DFT results

When Zn<sub>2</sub>CaP<sub>2</sub> in P-3m1, no. 164 (-1.5% equibiaxial strain in (11-20)) is calculated with PBEsol, the min. optical phonon freq. at Γ (imag. as negative) is 90.49 1/cm.
We ran PBE on TaC in P3m1, no. 156 and found that its density is 11.37 g/cm³, its mean nearest-neighbour distance is 2.086 Å, its lattice parameter a is 3.458 Å, its length of lattice vector c is 13.60 Å and its average distance from the Ta site to its 4 nearest neighbors is 2.093 Å. As measured, TaC (cubic, Fm-3m) has a density of 14.5 g/cm³ (293 K).
We ran r2SCAN on ordered In<sub>0.6</sub>Al<sub>0.4</sub>Sb in C2, no. 5 (keeping the Ga<sub>3</sub>Al<sub>2</sub>Sb<sub>5</sub> lattice) and found that its harmonic mean of the directional hole effective masses is 0.164 m_0.
We ran PBEsol on orthorhombic NiMnSi and found that its D(E) averaged from about 0.4 eV below to about 0.4 eV above E<sub>F</sub> is 0.500 states/eV per atom, its degree of spin polarisation around E<sub>F</sub> is -39.33 % and its largest local spin magnetic moment μ<sub>spin</sub> is 2.601 Bohr magnetons.
We ran rVV10 on SnScGeSbSe<sub>5</sub> in P3m1, no. 156 (under biaxial strain of +2% in the (0001) plane, other dimensions fixed) and found that its computed E<sub>gap</sub> is 0.66 eV.
When Li<sub>3</sub>BIn in Pm-3m, no. 221 (keeping the Sc<sub>3</sub>BIn lattice) is calculated with PBE, the mean nearest-neighbour distance is 2.538 Å and the average distance from the Li site to its 2 nearest neighbors is 2.344 Å.
When Pb4SnS4Te in R3m (+1.5% uniaxial strain along [010]) is calculated with PBEsol, the length of lattice vector c is 51.37 Å, the density is 7.453 g/cm³, the mean nearest-neighbour distance is 2.947 Å, the minimum first-shell coordination distance d<sub>min</sub> of S is 2.863 Å, the maximum first-shell S–neighbour separation r<sub>max</sub> is 2.984 Å and the ⟨ε<sub>⊥</sub>⟩ is -0.503 %.
We ran PBEsol on Ir<sub>3</sub>RuSi<sub>8</sub> in C2/m, no. 12 and found that its D(E) averaged from about 0.4 eV below to about 0.4 eV above E<sub>F</sub> is 0.448 states/eV per atom.
When ordered CdTe<sub>0.5</sub>Se<sub>0.5</sub> in Cm, no. 8 is calculated with HSE06@PBE, the computed E<sub>g</sub> (direct) is 1.167 eV.
When PbTiBa<sub>2</sub>O<sub>6</sub> in P4/mmm, no. 123 is calculated with r2SCAN, the harmonic mean of the directional hole effective masses is 1.327 m_0.
When CsCl-type LaAg is calculated with PBE, the D(E) averaged from about 0.2 eV below to about 0.2 eV above E<sub>F</sub> is 1.103 states/eV per atom and the average electron speed at the Fermi level is 4.372 10⁵ m/s.
When HAlO<sub>2</sub> in Pmn2<sub>1</sub>, no. 31 is calculated with PBE, the mean atomic volume is 7.3 A^3/atom. Measurements on it find a volume of 7.05 Å³/atom (diffraction).
When RuIrTi<sub>2</sub>Si<sub>4</sub> in Pm, no. 6 is calculated with PET-OMat-S (machine-learned potential), the Hill-averaged shear modulus G<sub>H</sub> is 50.36 GPa and the E<sub>Hill</sub> is 137.6 GPa.
We ran PBEsol on CoNiAl2 in P4/mmm (at 4.5 GPa) and found that its lattice parameter a is 2.801 Å, its length of lattice vector c is 5.727 Å, its density is 6.342 g/cm³, its mean nearest-neighbour distance is 2.438 Å, its minimum first-shell coordination distance d<sub>min</sub> of Ni is 2.456 Å and its maximum first-shell Ni–neighbour separation r<sub>max</sub> is 2.456 Å.
When Co<sub>3</sub>RuGeSi<sub>3</sub> in R3, no. 146 (+0.75% equibiaxial strain in (0001)) is calculated with PBEsol, the mean atomic volume is 11.7 A^3/atom.
When MgGaInO<sub>4</sub> in R3m, no. 160 (+3% equibiaxial strain in (0001)) is calculated with PET-OMat-S (machine-learned potential), the mean atomic volume is 12.5 A^3/atom.